Calculated properties

Sn5Ge7Si4 in P3m1 by rSCAN → formation energy 0.13 eV atom⁻¹
GeBi2SeTe3, two-dimensional crystal by PBEsol (remark: doubtful) → conduction band minimum below the vacuum level 4.98 eV
TiTa2Si6 in C222 by PET-OMat-S (machine-learned potential) → mean atomic volume 14.5 A^3/atom
MgZnSn4O10 in Amm2, +2% biaxial strain parallel to (001), zero out-of-plane strain by rigid-ion Morse (force field) → E_strained − E_unstrained 11.35 meV atom⁻¹, average in-plane stress (σxx + σyy)/2 (tensile > 0) 6.666 GPa
AlTaO4 in I-4m2, biaxially strained by -3% in the (001) plane by GW (G0W0 from PBE) → calculated VBM–CBM gap 4.03 eV
ZnSe in P63mc, cell parameters taken from ZnS by LDA → bulk modulus B 136 GPa; vs expt.: unstrained ZnSe (F-43m): bulk modulus = 62.4 GPa
CdZn3S2Te2 in Cmm2 by PET-OMAD-S (machine-learned potential) → mean atomic volume 24.8 A^3/atom
HfTi3Si4 in Pmmm, -1% biaxial strain in the (010) plane by PBEsol → lattice constant a 3.624 angstrom, unit-cell edge length b 4.320 angstrom, unit-cell edge length c 7.532 angstrom, mass density 6.117 g/cm³, average nearest-neighbour interatomic distance 2.594 angstrom, minimum first-shell coordination distance d_min of Hf 2.666 angstrom